Computed values

Calculations on 1T-PtSe2 with DFT-PBEsol yield an energy of formation of -0.41 eV/atom.
With r2SCAN+U, we obtain for MoMnO4 [I41md, No. 109] an energy of formation of -1.98 eV/atom. Experiment gives MoMnO4 (C2/m) a formation enthalpy of -1190 kJ/mol (298 K, thermochemical tables).
With r2SCAN+rVV10, we obtain for Cr2CsF6 [Imma, No. 74] an energy of formation of -3.06 eV/atom.
Calculations on Ga4Co5Ge3 [R-3m, No. 166] with DFT (r2SCAN) yield an energy of formation of -0.12 eV/atom.
Calculations on FeCuNa2O4 [P21/m, No. 11] with DFT (r2SCAN) yield an energy of formation of -1.43 eV/atom.
Calculations on Li2CO3 [P63/mcm, No. 193] with DFT (r2SCAN) yield an energy of formation of -1.98 eV/atom. Measurements on Li2CO3 (C2/c) find a formation enthalpy of -1200 kJ/mol (thermochemical compilation).
With r2SCAN+rVV10, we obtain for GaLiGe [P63mc, No. 186] an energy of formation of -0.32 eV/atom.
With r2SCAN+rVV10, we obtain for La6Ge3I5 [C2/m, No. 12] an energy of formation of -1.45 eV/atom.
With DFT (r2SCAN), we obtain for Rh3Li3O8 [R-3m, No. 166] an energy of formation of -1.29 eV/atom.
With PBE0, we obtain for Be3Sc2F12 [P213] an energy of formation of -3.78 eV/atom.
With r2SCAN+rVV10, we obtain for GaAgSi2As4 [I-4, No. 82] an energy of formation of -0.12 eV/atom.
With r2SCAN+rVV10, we obtain for CuLuSe2 [P3m1, No. 156] an energy of formation of -1.36 eV/atom.
With DFT-PBE, we obtain for Be(HCO2)2 [I-42d, No. 122] an energy of formation of -1.29 eV/atom.
With DFT-PBEsol, we obtain for HgTi3O [Pm-3m, No. 221] an energy of formation of -1.24 eV/atom.
Calculations on BeNaAs [P213, No. 198] with DFT (r2SCAN) yield an energy of formation of -0.38 eV/atom.
Calculations on Mn4CdLa3O12 [R-3c, No. 167] with r2SCAN+U yield an energy of formation of -2.68 eV/atom.
Calculations on 1T-TaS2 [P-3m1, No. 164] with r2SCAN+rVV10 yield an energy of formation of -1.19 eV/atom. Experiment gives TaS2 (P63/mmc) a formation enthalpy of -354 kJ/mol (powder, Kubaschewski's thermochemical tables).
With DFT (r2SCAN), we obtain for Be2Zr [P6/mmm, No. 191] an energy of formation of -0.19 eV/atom.
Calculations on full-Heusler MnRu2Sb with DFT (r2SCAN) yield an energy of formation of -0.24 eV/atom.
Calculations on MgSiF6 [P312, No. 149] with DFT (r2SCAN) yield an energy of formation of -3.58 eV/atom.
With DFT (r2SCAN), we obtain for Al8Mn4Y [I4/mmm, No. 139] an energy of formation of -0.37 eV/atom.
Calculations on VCrLiF6 [P-31c, No. 163] with r2SCAN+U yield an energy of formation of -3.09 eV/atom.
With DFT (r2SCAN), we obtain for RbPdAuCl4 [Imma] an energy of formation of -0.97 eV/atom.
With DFT (r2SCAN), we obtain for GaNi2Ta2 [P4/mbm, No. 127] an energy of formation of -0.26 eV/atom.
With r2SCAN+rVV10, we obtain for Na3LaS3 [Pm-3m] an energy of formation of -1.69 eV/atom.
With r2SCAN+rVV10, we obtain for AgGaI4 [I-4] an energy of formation of -0.48 eV/atom.
With hybrid DFT (HSE06), we obtain for HfZnO3 [R-3, No. 148] an energy of formation of -2.68 eV/atom.
With r2SCAN+rVV10, we obtain for NaGeOsO5 [C2/c, No. 15] an energy of formation of -1.62 eV/atom.
With r2SCAN+D4, we obtain for N2S3As2F12 [P1, No. 1] an energy of formation of -1.60 eV/atom.
With r2SCAN+rVV10, we obtain for Sn2TiO4 [P21/c, No. 14] an energy of formation of -2.24 eV/atom.
Calculations on ScSmAs [P4/nmm, No. 129] with DFT-PBE yield an energy of formation of -1.03 eV/atom.
Calculations on TiTcO4 [I41md] with r2SCAN+U yield an energy of formation of -2.53 eV/atom.